Calculated properties

crystal; space group; case; functional; remark; result; lab value
rhombohedral Ga5Al2As3Sb4; R3m, no. 160; Te_Sb (site 1 of 4), Te doping level: 8.33%; PBE; -; "unit-cell edge length a 4.273 Å; c-axis lattice parameter 73.28 Å; avg. dopant–NN distance (4 neighbors) 2.759 Å; per-atom volume change ΔV/V0 0.710 %"; -
WC-type TaC; P-6m2; (11-20) surface, 6.1 Å film; PBEsol; -; E_vac − EF 3.69 eV; TaC (Fm-3m): work function = 3.7 eV (vacuum work function)
triclinic TaNbO5; P1, no. 1; Sn_Nb, sublattice concentration 1/4; PBE; doubtful; "total magnetization of the cell 0.457 μB; highest spin moment of any atom 0.045 μB"; -
orthorhombic AgInS2(110) slab; Pna2_1, no. 33; 10.6 Å slab; PBEsol; -; computed minimum direct band gap 0.823 eV; bulk AgInS2 (Pna21): band gap = 2.01 eV (10 K, photoluminescence)
hexagonal TaSiC2; P6_3mc, no. 186; B_Si, sublattice concentration 1/8; PBE; -; DOS near EF (about ±0.4 eV) 0.330 states/eV per atom; -
Sn2GeTe5Se; -; freestanding sheet; PBE; -; "DOS near EF (about ±0.4 eV) 0.529 states/eV per atom; E_mix (reference: Sn2GeSe6 and Sn2GeTe6 sheets of the same type) 16.28 meV per atom"; -
monoclinic NaMg4LaBi4; P2/m, no. 10; Te_Bi (next to 2 La, 4 Mg and 1 Na), Te doping level: 6.25%; PBEsol; -; "computed widest DOS gap near the Fermi level EF 0.491 eV; computed occupied-unoccupied gap 0.000 eV"; -
MoS2; -; Vac_S^× in a sheet, supercell of 36 atoms at an in-plane biaxial strain of +1.2%; HSE06; -; IP 6.23 eV; -
tetragonal AuIn(110) slab; P4/mmm, no. 123; 13.4 Å slab; r²SCAN; -; DOS near EF (about ±0.2 eV) 0.312 states/eV per atom; -
CsCl-type ScAg(110) slab; -; 12.2 Å slab; LDA; doubtful: it includes the strain energy of another functional's geometry; surface energy 1.32 J m-2; -
rhombohedral Mg2SiSe6S; R3, no. 146; freestanding sheet, 1 monolayer; PET-OMat-S (machine-learned potential); doubtful: it includes the strain energy of another functional's geometry; ΔHf -0.50 eV per atom; -
orthorhombic MgZn5Se6; Pmm2, no. 25; Vac_Zn^× (site 1 of 3), 24-atom supercell; PBEsol; doubtful; "total magnetization of the cell 0.447 μB; highest spin moment of any atom 0.094 μB"; -
Sb2S3; R-3m; -; rev-vdW-DF2; -; "unit-cell edge length a 3.911 Å; c-axis lattice parameter 27.53 Å"; -
rhombohedral ordered Si0.5Ge0.5; R-3m, no. 166; P_Ge, in-plane biaxial strain of -1%, (0001) orientation (pseudocubic {111}), 1-in-14 substitution; PBE; doubtful: it includes the strain energy of another functional's geometry; substitution energy E_sub 0.23 eV; -
hexagonal Gd2O3; P-3m1; -; r²SCAN; -; highest spin moment of any atom 6.828 μB; -
Hf3Zr2N5; C2/m; neutral N vacancy (site 3 of 3), 30-atom cell, from the pure elements; rev-vdW-DF2; doubtful: it includes the strain energy of another functional's geometry; E_form 3.98 eV; -
rhombohedral ScInO3(11-20) slab; R3c, no. 161; 8.0 Å slab; vdW-DF-cx; doubtful: it includes the strain energy of another functional's geometry; surface energy 1.52 J m-2; -
tetragonal Be2Cd3S4Te(100) slab; I-4m2, no. 119; 7.7 Å slab; r²SCAN+D3(BJ); -; computed band-gap energy 1.06 eV; -
tetragonal Ta2WRu(110) slab; P4/mmm, no. 123; 11.2 Å slab; WC; -; E_vac − EF 4.46 eV; -
monoclinic In5AlN6; Cm, no. 8; Hg_In (site 4 of 5), sublattice concentration 1/15; revTPSS; doubtful: the moment doesn't fit the electron count, so bands are partly filled on this k-mesh; "total magnetization of the cell 0.722 μB; highest spin moment of any atom 0.102 μB"; -
In3GaTe2Se2; P3m1; neutral Ga interstitial, 32-atom cell, from the pure elements; r²SCAN; doubtful: it includes the strain energy of another functional's geometry; E_form 1.56 eV; -
orthorhombic Li4AlTaO6; Amm2, no. 38; Al_Li^× (5-fold site), 36-atom supercell; PBEsol; -; "mean outward displacement of first-shell atoms from the defect site -0.188 Å; max. displacement of host atoms 0.331 Å"; -
orthorhombic B3Sb2As(100) slab; Imm2, no. 44; 3.6 Å slab; SCAN; -; E_vac − E_CBM 4.11 eV; -
RhCo; -; (100)-oriented film, t_film ≈ 8 Å, surface ∥ parent {0001}_hex, Ru replacing the outermost Co; PBEsol; -; magnetic moment per atom 0.43 Bohr magnetons per atom; -
cubic ordered Tl3Ta0.5Nb0.5Se4; P-43m, no. 215; -; PBE; -; ΔHf -0.60 eV per atom; -
L12 PdPt3(111) slab; -; 6.9 Å slab; EAM (force field); -; surface energy 2.02 J m-2; -
orthorhombic YScAl2N4; Pmmm, no. 47; -; PBE+D2; -; computed band-gap energy 0.81 eV; -
hexagonal MoSeTe; P6_3mc, no. 186; freestanding sheet, number of layers: 3; r²SCAN+rVV10; doubtful; IP 5.75 eV; -
rhombohedral RhPt(10-10) slab; R-3m, no. 166; 5.5 Å slab; r²SCAN; -; DOS near EF (about ±0.2 eV) 1.681 states/eV per atom; -
trigonal ordered W0.5Mo0.5Se1.75Te0.25; P3m1, no. 156; Vac_Se^× (site 5 of 7), 36-atom supercell, elemental reference states; PBE+D3(BJ); -; E_form 3.31 eV; -
trigonal ordered GaTe0.5Se0.25S0.25; P3m1, no. 156; Zn_Ga (site 1 of 4), sublattice concentration 1/16; LDA; doubtful: it includes the strain energy of another functional's geometry; substitution energy E_sub 0.26 eV; -
monoclinic Zr2TiN3; P2/m, no. 10; C_i^×, 24-atom supercell; r²SCAN; -; max. displacement of host atoms 0.743 Å; -